Computed values

r2SCAN meta-GGA predicts that tetragonal Ca2 Eu1 N4 U1 [No. 139] has a ρ of 7.20 g/cm³, an energy of cohesion of 5.32 eV per atom and an electronic DOS g(E_F) of 0.53 per eV per atom. r²SCAN+U predicts that trigonal I2 Ni3 O12 [No. 147] has a magnetic moment per atom of 0.00 μB per atom. HSE06 hybrid DFT gives cubic H6 Na1 Sr2 Tc1 [No. 225] a calculated minimum vertical gap between the valence and conduction bands of 2.77 eV. r2SCAN meta-GGA gives tetragonal Al1 Au1 In3 Pt1 [No. 129] a ρ of 9.87 g/cm³, an energy above the convex hull of competing phases of 31 meV atom⁻¹, an energy of cohesion of 3.85 eV per atom and an electronic DOS g(E_F) of 0.34 per eV per atom. PBEsol+DMFT at 600 K gives tetragonal Ba2 Mn1 Nb1 O6 [No. 139] (double counting: following, kelvin: 600) a magnetic-ion contribution to the states at the poorer edge of that gap of 57 %. r2SCAN meta-GGA gives monoclinic Al1 Ca1 Si1 [No. 14] a magnetic moment per atom of 0.00 μB per atom. r2SCAN meta-GGA gives rhombohedral C1 Sc2 Se1 [No. 166] a ρ of 4.60 g/cm³, an energy above the convex hull of competing phases of 7 meV atom⁻¹, an energy of cohesion of 5.93 eV per atom and an electronic DOS g(E_F) of 0.05 per eV per atom. r2SCAN meta-GGA predicts that rocksalt BaO [No. 225] has a bulk modulus of 76 GPa. When BaO (Fm-3m) is measured, the bulk modulus is 75.4 GPa. r2SCAN meta-GGA predicts that monoclinic Bi1 La1 Sb4 [No. 12] has a ρ of 7.18 g/cm³, an energy above the convex hull of competing phases of 26 meV atom⁻¹, an energy of cohesion of 3.23 eV per atom and an electronic DOS g(E_F) of 0.21 per eV per atom. r2SCAN meta-GGA gives rhombohedral Ho1 Lu1 S3 [No. 155] a formation energy from the elements of -2.35 eV per atom. r²SCAN+rVV10 predicts that tetragonal F1 K1 O5 Os2 [No. 109] has a formation energy from the elements of -1.48 eV per atom. r2SCAN meta-GGA gives Nb2MoB4 [Immm] a formation energy from the elements of -0.64 eV per atom. r2SCAN meta-GGA predicts that hexagonal Al1 Cu1 [No. 187] has a ρ of 5.66 g/cm³, an energy above the convex hull of competing phases of 101 meV atom⁻¹, an energy of cohesion of 3.88 eV per atom and an electronic DOS g(E_F) of 0.21 per eV per atom. Measurements on Al1 Cu1 (η, C2/m) find a density of 5.31 g/cm³. r²SCAN+U gives K2V4O9 [I-4] a ρ of 3.22 g/cm³ and an energy above the convex hull of competing phases of 108 meV atom⁻¹. r2SCAN meta-GGA gives orthorhombic Ge1 Mo1 Ru1 [No. 62] a ρ of 10.08 g/cm³, an energy above the convex hull of competing phases of 121 meV atom⁻¹, an energy of cohesion of 5.35 eV per atom and an electronic DOS g(E_F) of 0.61 per eV per atom. r2SCAN meta-GGA gives orthorhombic Ca1 Ir1 Zn2 [No. 63] a magnetic moment per atom of 0.00 μB per atom. PBE0 gives monoclinic F6 H2 Na1 O6 P3 [No. 15] a formation energy from the elements of -2.33 eV per atom. r²SCAN+rVV10 gives hexagonal Na1 Nb3 Se6 [No. 182] a volume of 23.6 Å3/atom. r²SCAN+U predicts that tetragonal Li1 O5 V2 [No. 129] has a largest atom-resolved magnetic moment of 0.64 μB, a spontaneous magnetization of 0.00 T and an energy of the lowest non-ferromagnetic order relative to the ferromagnetic state of -19 meV per magnetic atom. HSE06 hybrid DFT predicts that delafossite CuNbN₂ has a calculated minimum vertical gap between the valence and conduction bands of 1.46 eV. r²SCAN+rVV10 gives orthorhombic As4 Cu1 Fe3 K2 [No. 21] a volume of 20.8 Å3/atom. r²SCAN+U gives triclinic Cs2 Ni1 O5 Rb2 [No. 2] a volume of 22.6 Å3/atom. r2SCAN meta-GGA predicts that tetragonal Cl4 Cr1 Cu1 [No. 123] has a volume of 32.7 Å3/atom. rev-vdW-DF2 gives Sc3Se2Br5 [C2/m] a calculated band-gap energy of 1.14 eV.